formula	symmetry	system	theory	remark	result	measured
InGaSb2	P3m1	(11-20) surface, 9.1 Å film	PBEsol+D3	-	ionization energy 4.68 eV	-
niobium oxide diiodide	C2, no. 5	sheet, 3 layers thick	r2SCAN+rVV10	-	ionization energy 5.49 eV	-
Ti$_{3}$Nb$_{2}$N$_{5}$(110) slab	I4/mmm, no. 139	4.3 Å slab	PET-OMAD-S (machine-learned potential)	-	surface energy 1.19 J/m2	-
SnGeSb$_{4}$Se$_{8}$	-	$\mathrm{Si_{Sb}}$ (site 3 of 4) in a sheet, with 12.5% silicon	PBE	doubtful	work function 5.19 eV	-
AlGaBN$_{3}$	Pm, no. 6	-	r2SCAN	-	volume 9.1 Å³/atom	-
Y$_{3}$ScAl$_{2}$N$_{6}$	C2, no. 5	-	PBE	-	density 5.044 g/cm³; mean distance to the nearest neighbour 2.172 Å; lattice constant a 5.747 Å; lattice constant b 9.661 Å; lattice constant c 5.736 Å; β of the conventional cell 111.6 °	-
Sr$_{2}$BN$_{2}$Br	R-3m, no. 166	$\mathrm{V_{N}}$ (q = 0), 24-atom host supercell, chemical potentials taken from the elemental phases	LDA	doubtful: it includes the strain energy of another functional's geometry	defect formation energy 4.45 eV	-
Cs2Rb3KBr6	Cmmm	-	r2SCAN	-	shear modulus (Hill average) 9.32 GPa; Young's modulus (Hill average) 23.54 GPa; highest zone-centre vibration of the computed cell 98.40 cm⁻¹; energy of mixing from CsRbBr2 and RbKBr2 in the P4/mmm structure 8.092 meV/atom; Poisson's ratio (Hill average) 0.264; longitudinal speed of sound in a polycrystal 2.712 km/s	-
Pb$_{4}$SnTe$_{5}$(11-20) slab	R-3m, no. 166	9.1 Å slab	optB88-vdW	-	ionization energy 4.77 eV	-
rhombohedral ordered In0.2Ga0.2Al0.6N	R3m	Hg_In, 1 of 4 replaced	PBE	-	largest spin moment on one atom 0.218 μB	-
LiAg$_{2}$(001) slab	P2/m, no. 10	13.8 Å slab	PBEsol	-	calculated band gap 0.00 eV	-
Li$_{2}$PdIn(110) slab	F-43m, no. 216	8.9 Å slab	LDA (VWN)	doubtful: it includes the strain energy of another functional's geometry	surface energy 1.06 J/m2	-
ZrWC$_{2}$	P-6m2, no. 187	-	PBEsol	-	lowest optical phonon at the zone centre (negative if imaginary) 169.9 cm⁻¹	-
InAlO$_{2}$	P6$_{3}$/mmc, no. 194	$\mathrm{Pt_{In}}$, 1 of 8 replaced	PBEsol	-	lattice constant a 2.886 Å; lattice constant c 12.78 Å; mean distance from the doped site to its 2 nearest neighbours 2.103 Å; change in volume per atom -1.591 %	-
rubidium tetrafluoroborate	Cmcm, no. 63	-	AM05	-	volume 18.2 Å³/atom	RbBF4 (Pnma): volume 15.61 Å³/atom (diffraction)
CoCuSi$_{2}$(010) slab	Pmn2$_{1}$, no. 31	10.4 Å slab	PBE	-	mean distance to the nearest neighbour 2.311 Å; distance between the film's outermost nuclei 9.237 Å; shortest distance between two atoms 2.248 Å	-